Computed values

Formula, Space group, System, measured, Method, Remark, Result
Mo3S4Se2, "Cm, #8", +1.5% biaxial strain parallel to (001), -, HSE06+D3, -, lattice parameter a 15.88 Å; b 3.226 Å; length of lattice vector c 7.256 Å; D_calc 5.643 g/cc; ⟨dNN⟩ 2.405 Å; shortest Mo–neighbor distance in the first coordination shell 2.369 Å
TiSnZr2Te8, "C2/m, #12", -1.5% biaxial strain parallel to (001), -, r2SCAN+D3(BJ), -, lattice parameter a 13.70 Å; b 7.915 Å; length of lattice vector c 8.284 Å; D_calc 6.088 g/cc; ⟨dNN⟩ 2.837 Å; shortest Ti–neighbor distance in the first coordination shell 2.784 Å
Ga2S3, "I41md, #109", +2% uniaxial strain parallel to [001], "unstrained Ga2S3 (monoclinic, Cc): density 3.7 g/cm³ (298 K)", HSE06, -, lattice parameter a 6.767 Å; length of lattice vector c 10.92 Å; D_calc 3.129 g/cc; ⟨dNN⟩ 2.250 Å; shortest S–neighbor distance in the first coordination shell 2.216 Å; maximum distance from S to its first-shell neighbors 2.346 Å
MgZn6Se5Te2, R3m, -, -, r2SCAN, -, lattice parameter a 4.121 Å; length of lattice vector c 71.10 Å; D_calc 5.083 g/cc; ⟨dNN⟩ 2.498 Å; shortest Te–neighbor distance in the first coordination shell 2.581 Å; maximum distance from Te to its first-shell neighbors 2.681 Å
C7H6Cl4N2O2, "Cc, #9", under an applied pressure of 8 GPa, -, HSE06+D3, -, lattice parameter a 5.055 Å; b 15.91 Å; length of lattice vector c 10.62 Å; D_calc 2.271 g/cc; ⟨dNN⟩ 1.258 Å; shortest C–neighbor distance in the first coordination shell 1.075 Å
Mo2SnSe6, Cm, -, -, r2SCAN+D3(BJ), -, lattice parameter a 12.95 Å; b 3.422 Å; length of lattice vector c 10.33 Å; D_calc 6.466 g/cc; ⟨dNN⟩ 2.561 Å; angle β between the conventional lattice vectors a and c 118.3 deg
AlCo2Ta2, "P4/mbm, #127", +3% biaxial strain parallel to (001), -, r2SCAN, -, lattice parameter a 7.027 Å; length of lattice vector c 2.965 Å; D_calc 11.49 g/cc; ⟨dNN⟩ 2.548 Å; shortest Co–neighbor distance in the first coordination shell 2.494 Å; maximum distance from Co to its first-shell neighbors 2.766 Å
β-SnSe, "Cmcm, #63", -, "SnSe (orthorhombic, Pnma): density 6.179 g/cm³ (300 K)", r2SCAN+rVV10, -, lattice parameter a 4.248 Å; b 11.80 Å; length of lattice vector c 4.226 Å; D_calc 6.198 g/cc; ⟨dNN⟩ 2.703 Å; shortest Se–neighbor distance in the first coordination shell 2.703 Å
Fe2Co2Cu5Au3, Cm, -1% biaxial strain in the (001) plane, -, PBEsol, -, lattice parameter a 6.979 Å; b 7.681 Å; length of lattice vector c 5.940 Å; D_calc 12.41 g/cc; ⟨dNN⟩ 2.474 Å; shortest Co–neighbor distance in the first coordination shell 2.337 Å
Mn4ScLuC4, "F222, #22", +3.6% biaxial strain parallel to (001), -, r2SCAN, -, lattice parameter a 6.426 Å; b 8.383 Å; length of lattice vector c 8.310 Å; D_calc 7.237 g/cc; ⟨dNN⟩ 2.017 Å; shortest C–neighbor distance in the first coordination shell 1.892 Å
IrK2F6, "P-3m1, #164", -, "a = 5.8, c = 4.63 Å (hexagonal, X-ray powder diffraction)", r2SCAN, -, lattice parameter a 5.775 Å; length of lattice vector c 4.535 Å; D_calc 4.873 g/cc; ⟨dNN⟩ 2.136 Å
C20H28S4, "P-1, #2", -, "a = 6.513, b = 13.459, c = 6.114 Å (single crystal, 293.2 K, single-crystal X-ray diffraction, on the paper's own axes)", HSE06+D3, -, lattice parameter a 5.913 Å; b 6.490 Å; length of lattice vector c 13.32 Å; D_calc 1.346 g/cc; ⟨dNN⟩ 1.187 Å
Mn2CoGe, F-43m, at 4 GPa, "Mn2CoGe (F-43m) at ambient pressure: a = 5.8 Å (polycrystal, powder XRD)", r2SCAN, doubtful, lattice parameter a 5.737 Å; D_calc 8.493 g/cc; ⟨dNN⟩ 2.484 Å; shortest Co–neighbor distance in the first coordination shell 2.484 Å; maximum distance from Co to its first-shell neighbors 2.484 Å
ordered Sn0.5Ge0.5, "C2/m, #12", +1.6% biaxial strain parallel to (001), -, r2SCAN, -, lattice parameter a 14.53 Å; b 4.403 Å; length of lattice vector c 7.454 Å; D_calc 5.418 g/cc; ⟨dNN⟩ 2.579 Å; shortest Sn–neighbor distance in the first coordination shell 2.672 Å
α-Co, "P63/mmc, #194", -2.4% uniaxial strain parallel to [1-100], "unstrained Co (hexagonal, P63/mmc): density 8.9 g/cm³ (298 K); unstrained Co (α, hP2, P63/mmc): a = 2.507, c = 4.069 Å (298 K)", PBEsol, -, lattice parameter a 2.415 Å; length of lattice vector c 3.975 Å; D_calc 9.579 g/cc; ⟨dNN⟩ 2.415 Å; shortest Co–neighbor distance in the first coordination shell 2.415 Å; maximum distance from Co to its first-shell neighbors 2.481 Å
In3BN4, "R-3m, #166", under an applied pressure of 6 GPa, -, PBEsol, -, lattice parameter a 3.080 Å; length of lattice vector c 30.60 Å; D_calc 8.148 g/cc; ⟨dNN⟩ 2.154 Å; average first-shell bond length around the N site 2.165 Å
Ni5Pt3Ge3Si5, "Cm, #8", under an applied pressure of 6 GPa, -, r2SCAN, -, lattice parameter a 10.61 Å; b 6.872 Å; length of lattice vector c 7.842 Å; D_calc 9.703 g/cc; ⟨dNN⟩ 2.318 Å; shortest Pt–neighbor distance in the first coordination shell 2.374 Å
Hf3TiFe8, R3m, -, -, PBEsol, doubtful, lattice parameter a 4.828 Å; length of lattice vector c 23.66 Å; D_calc 10.75 g/cc; ⟨dNN⟩ 2.537 Å; shortest Hf–neighbor distance in the first coordination shell 2.780 Å; maximum distance from Hf to its first-shell neighbors 2.989 Å
Mn3VSe6, "R-3, #148", -0.8% biaxial strain parallel to (0001), -, r2SCAN, -, lattice parameter a 6.391 Å; length of lattice vector c 17.59 Å; D_calc 5.521 g/cc; ⟨dNN⟩ 2.548 Å; shortest Se–neighbor distance in the first coordination shell 2.543 Å; maximum distance from Se to its first-shell neighbors 2.623 Å
Ga2Mn2Y2B, "C2/m, #12", +1% biaxial strain parallel to (100), -, r2SCAN, -, lattice parameter a 10.43 Å; b 3.790 Å; length of lattice vector c 7.169 Å; D_calc 6.160 g/cc; ⟨dNN⟩ 2.295 Å; shortest Ga–neighbor distance in the first coordination shell 2.453 Å
LaFCl2, R3m, at 8 GPa, -, HSE06+D3, -, lattice parameter a 4.097 Å; length of lattice vector c 16.46 Å; D_calc 4.763 g/cc; ⟨dNN⟩ 2.631 Å; shortest La–neighbor distance in the first coordination shell 2.366 Å; maximum distance from La to its first-shell neighbors 2.366 Å
Pd2CoTi3Ge3, "Amm2, #38", +1% biaxial strain parallel to (001), -, r2SCAN, -, lattice parameter a 3.766 Å; b 11.48 Å; length of lattice vector c 6.259 Å; D_calc 7.774 g/cc; ⟨dNN⟩ 2.481 Å; shortest Ti–neighbor distance in the first coordination shell 2.653 Å
WPb3O6, "Fm-3m, #225", under an applied pressure of 3 GPa, -, r2SCAN, -, lattice parameter a 8.540 Å; D_calc 9.614 g/cc; ⟨dNN⟩ 2.179 Å; shortest Pb–neighbor distance in the first coordination shell 2.360 Å; maximum distance from Pb to its first-shell neighbors 3.028 Å; change in cell volume -2.333 %
A15 AuZr3, -, -1.5% biaxial strain parallel to (111), "unstrained AuZr3 (A15, Pm-3n): a = 5.482 Å", r2SCAN, -, lattice parameter a 5.486 Å; D_calc 9.473 g/cc; ⟨dNN⟩ 2.816 Å; shortest Au–neighbor distance in the first coordination shell 3.033 Å; maximum distance from Au to its first-shell neighbors 3.100 Å; strain along the (111) plane normal 1.648 %
PbTi3O7, P21/m, -3% uniaxial strain along [100], "unstrained PbTi3O7 (monoclinic, P21/m): density 5790 kg/m³", r2SCAN, -, lattice parameter a 6.412 Å; b 3.848 Å; length of lattice vector c 10.83 Å; D_calc 5.803 g/cc; ⟨dNN⟩ 1.914 Å; shortest O–neighbor distance in the first coordination shell 1.755 Å
akimotoite (MgSiO3), R-3, -, "a = 4.744, c = 13.566 Å (akimotoite, 298 K), density 3.807 g/cm³ (ilmenite, 298 K)", HSE06, -, lattice parameter a 4.724 Å; length of lattice vector c 13.55 Å; D_calc 3.820 g/cc; ⟨dNN⟩ 1.808 Å; shortest Si–neighbor distance in the first coordination shell 1.763 Å; maximum distance from Si to its first-shell neighbors 1.821 Å
Sn2CuAu2Ni3, "Pm, #6", -1.2% uniaxial strain parallel to [100], -, r2SCAN, -, lattice parameter a 5.345 Å; b 4.460 Å; length of lattice vector c 5.601 Å; D_calc 12.13 g/cc; ⟨dNN⟩ 2.591 Å; shortest Cu–neighbor distance in the first coordination shell 2.579 Å
Ta2ZnO6, "C2, #5", -, -, r2SCAN, -, lattice parameter a 9.946 Å; b 3.850 Å; length of lattice vector c 6.325 Å; D_calc 7.750 g/cc; ⟨dNN⟩ 1.884 Å; angle β between the conventional lattice vectors a and c 112.2 deg
Li12As2BiP, "Imm2, #44", -1.2% uniaxial strain parallel to [010], -, r2SCAN, -, lattice parameter a 4.418 Å; b 15.59 Å; length of lattice vector c 7.668 Å; D_calc 2.975 g/cc; ⟨dNN⟩ 2.535 Å; shortest Bi–neighbor distance in the first coordination shell 2.649 Å
MgCd2Sc6In3, C2/m, -, -, r2SCAN, -, lattice parameter a 10.02 Å; b 7.071 Å; length of lattice vector c 7.907 Å; D_calc 5.384 g/cc; ⟨dNN⟩ 3.032 Å; angle β between the conventional lattice vectors a and c 108.1 deg
Ga3V2, "P-1, #2", -, -, r2SCAN, -, lattice parameter a 3.401 Å; b 4.843 Å; length of lattice vector c 4.940 Å; D_calc 7.230 g/cc; ⟨dNN⟩ 2.603 Å
YCaB2S6, "R-3, #148", under an applied pressure of 2 GPa, -, r2SCAN, -, lattice parameter a 6.133 Å; length of lattice vector c 20.21 Å; D_calc 2.595 g/cc; ⟨dNN⟩ 1.991 Å; shortest Ca–neighbor distance in the first coordination shell 2.789 Å; maximum distance from Ca to its first-shell neighbors 2.789 Å